First-principles data

## Ga5N2P2Sb (I-4m2)
PBEsol results
remark: doubtful
density of states within about 0.2 eV of the Fermi level: 0.117 states/eV per atom

## C10H10Au2Cl2N2S2 (P-1)
r²SCAN+rVV10 results
volume: 13.1 Å³ per atom

## NiPtAgCuAl4 (No. 25)
EAM (force field) results
shear modulus (Hill average): 40.74 GPa
Young's modulus (Hill average): 107.5 GPa
Poisson's ratio (Hill average): 0.320
longitudinal speed of sound in a polycrystal: 4.552 km/s
transverse speed of sound in a polycrystal: 2.344 km/s
elastic Debye temperature: 317.4 K

## TaNbPd (No. 129), -4.5% biaxial strain in the (001) plane, other dimensions held
r2SCAN results
calculated band gap: 0.00 eV

## Cs2TaBr4I2 (No. 139)
PBEsol results
formation energy: -1.38 eV per atom

## Nb2V3Mo2 (R-3m)
vdW-DF2 results
density of states within about 0.2 eV of the Fermi level: 1.174 states/eV per atom

## Fe6GaGe (No. 123), +1.5% biaxial strain in the (001) plane
rSCAN results
net magnetic moment: 1.86 μB per atom

## Zr2WNb2C5 (No. 166)
r2SCAN results
volume: 11.7 Å³ per atom

## InAl3S4 (P63mc)
N12-SX results
calculated smallest direct gap: 3.203 eV

## W6SeS3 (No. 38)
rev-vdW-DF2 results
remark: doubtful: it includes the strain energy of another functional's geometry
formation energy: -0.05 eV per atom

## Mg2AgAlTe4 (No. 121), -0.5% biaxial strain in the (100) plane
r²SCAN+rVV10 results
mean electron effective mass: 0.17 electron masses

## Y2Ni5Si2 (No. 123)
vdW-DF-cx results
density of states within about 0.2 eV of the Fermi level: 0.523 states/eV per atom

## Ga3Se2S (No. 156)
r²SCAN+D3(BJ) results
volume: 23.4 Å³ per atom

## Cs2SbF6 (No. 225)
r²SCAN+rVV10 results
remark: doubtful: the average over energy may be far from the value at the Fermi level itself, and can even change the other way
density of states within about 0.2 eV of the Fermi level: 0.508 states/eV per atom

## B19 TiPt (Pmma), -1% biaxial strain in the (100) plane
MEAM (force field) results
volume: 15.6 Å³ per atom
measured: unstrained TiPt (Pm-3m): volume 16.26 Å³/atom (diffraction)

## rock salt ZnO, -0.75% uniaxial strain along [001]
mBJ results
calculated band gap: 2.81 eV
measured: unstrained ZnO (phase not stated): band gap 3.2 eV (near room temperature)